{"formula": "Sn3Ge2Si7", "sg": "Cm", "xc": "PBEsol", "remark": "without LO-TO splitting", "highest optical phonon frequency at Γ [1/cm]": 461}
{"formula": "Al₄GaAs₅", "sg": "Imm2", "xc": "r2SCAN", "frequency of the lowest Γ-point optical mode (negative values denote imaginary frequencies) [1/cm]": 72.97}
{"formula": "Pb₂MgSe₃", "sg": "P3̄m1", "xc": "PET-OMAD-S (machine-learned potential)", "K_0 [GPa]": 50}
{"formula": "Fe₂BiSbO₈", "sg": "Immm", "case": "+2.4% [100] uniaxial strain", "xc": "PBEsol", "magnetization M [μB per atom]": 0.0}
{"formula": "Co₂NiSn₃", "sg": "C2/m", "xc": "PBEsol", "E_form [eV/atom]": 0.0}
{"formula": "Cs₂Ac₂SeS₃", "sg": "Pm", "case": "+0.8% [100] uniaxial strain", "xc": "PET-MAD-S 1.6 (machine-learned potential)", "average volume per atom [A^3/atom]": 35}
{"formula": "PoAlGaO₄", "sg": "I4̄m2", "xc": "r2SCAN", "average volume per atom [A^3/atom]": 19}
{"formula": "Sc3ZrAs2", "sg": "P-4m2", "xc": "r2SCAN", "E_form [eV/atom]": -1.1}
{"formula": "LuGaTe3", "sg": "Cmc21", "xc": "PET-OMat-S+D3(BJ) (machine-learned potential)", "G_H [GPa]": 14.95, "Young's modulus (Voigt–Reuss–Hill average) [GPa]": 38.02, "Poisson's ratio ν_H in the Hill approximation": 0.272}
{"formula": "LaLuCu₂O₂Se₂", "sg": "P4mm", "case": "-0.8% [100] uniaxial strain", "xc": "PBEsol", "average volume per atom [A^3/atom]": 16}
{"formula": "TiMo₅", "sg": "C2/m", "xc": "r2SCAN", "ρ(300 K) [μΩ·cm]": 8}
{"formula": "RbKNaTaSe4", "sg": "I-4", "xc": "N12", "remark": "doubtful: the cell and its end members may not have kept one structure", "mixing energy relative to RbNa₂TaSe₄ and RbK₂TaSe₄ in the I4̄2m structure [meV/atom]": -2.502}
{"formula": "PbZn₃Se₄", "sg": "P4̄3m", "xc": "optB88-vdW", "remark": "doubtful: the pseudopotential, basis or grid may have caused an error", "frequency of the lowest Γ-point optical mode (negative values denote imaginary frequencies) [1/cm]": -65.89}
{"formula": "Pb₄SnSTe₄", "sg": "R3̄m", "case": "-1% (101̄0) biaxial strain", "xc": "PET-OMAD-S (machine-learned potential)", "average volume per atom [A^3/atom]": 31}
{"formula": "Ag2BiAsO6", "sg": "C2", "case": "-1.2% uniaxial strain along [100]", "xc": "LDA", "average volume per atom [A^3/atom]": 13}
{"formula": "MoAs₂", "sg": "C2/m", "case": "uniaxially strained by +4.5% along [001], zero transverse strain", "xc": "MACE-MPA-0 (machine-learned potential)", "strain energy [meV/atom]": 27.53, "σ (uniaxial, tension positive) [GPa]": 10.83}
{"formula": "Si7Ge5P16", "sg": "P1", "xc": "HSE06", "theoretical electronic band gap [eV]": 1.2}
{"formula": "Li₅AgCu₄", "sg": "Cmmm", "xc": "r²SCAN+SOC", "remark": "doubtful: it includes the strain energy of another functional's geometry", "mixing energy relative to Ag₃Cu₂ and Li₃Cu₂ in the I4/mmm structure [meV/atom]": -55.78}
{"formula": "Cu₄P", "sg": "I4/m", "xc": "r2SCAN", "average volume per atom [A^3/atom]": 12}
{"formula": "Hf₂RhAu", "sg": "P4/mmm", "xc": "HISS", "theoretical electronic band gap [eV]": 0.0}
{"formula": "ZnAg₂TiS₄", "sg": "I4̄", "xc": "MACE-MPA-0 (machine-learned potential)", "K_0 [GPa]": 53}
{"formula": "antifluorite K2O", "sg": "Fm-3m", "xc": "PBEsol", "frequency of the lowest Γ-point optical mode (negative values denote imaginary frequencies) [1/cm]": 155.7}
{"formula": "CdAlSbSe", "sg": "R3m", "xc": "PBEsol on HSE06 bands with spin–orbit coupling", "direction-averaged μ_e at 300 K [cm² V⁻¹ s⁻¹]": 1122, "electron mobility (⊥ c, 300 K) [cm² V⁻¹ s⁻¹]": 1017, "electron mobility μ_e in the c direction at 300 K [cm² V⁻¹ s⁻¹]": 1330, "Tr(μ_h)/3 at T = 300 K [cm² V⁻¹ s⁻¹]": 269.8, "mobility of holes parallel to the basal plane at T = 300 K [cm² V⁻¹ s⁻¹]": 373.7, "out-of-plane (c-axis) hole mobility at 300 K [cm² V⁻¹ s⁻¹]": 61.80}
{"formula": "RuCuAl₄", "sg": "R3̄m", "xc": "PBEsol", "DOS within ~0.2 eV of E_F [states/eV per atom]": 0.377, "G_H [GPa]": 47.23, "Young's modulus (Voigt–Reuss–Hill average) [GPa]": 124.1, "stiffness matrix element C11 [GPa]": 175.8, "stiffness matrix element C12 [GPa]": 79.27, "stiffness matrix element C13 [GPa]": 72.00}
{"formula": "ZrAuCl₆", "sg": "P1̄", "xc": "rVV10", "DOS within ~0.2 eV of E_F [states/eV per atom]": 0.588}
{"formula": "InAl3P2Sb2", "sg": "Cm", "xc": "PET-OMat-S (machine-learned potential)", "K_0 [GPa]": 58}
{"formula": "Ga₃AlAs₄", "sg": "P3m1", "xc": "GFN1-xTB (tight binding)", "average volume per atom [A^3/atom]": 23}
{"formula": "Pt2MgGa", "sg": "P4/mmm", "case": "on the lattice of Pt2AgGa", "xc": "HISS+SOC", "theoretical electronic band gap [eV]": 0.0}
{"formula": "Rb₂H₂Te", "sg": "C2/c", "xc": "mBEEF", "average electron effective mass [mₑ]": 1.05}
{"formula": "Ag3AsS4", "sg": "Pmn21", "xc": "r2SCAN", "length of lattice vector a [Å]": 7.825, "cell length b [Å]": 6.980, "cell length c [Å]": 6.621, "mass density [g/cm³]": 4.838, "mean nearest-neighbor separation [Å]": 2.320, "lab value": "a = 7.801, b = 6.973, c = 6.567 Å (diffraction, on the paper's own axes)"}
{"formula": "B₄NAs₂Bi", "sg": "I4̄", "xc": "PBEsol", "Debye temperature (elastic) [K]": 582.6}
{"formula": "L12 VIr₃", "case": "pressurized to 6 GPa", "xc": "LDA", "DOS within ~0.2 eV of E_F [states/eV per atom]": 0.559, "average electron speed at the Fermi level [10⁵ m/s]": 4.748}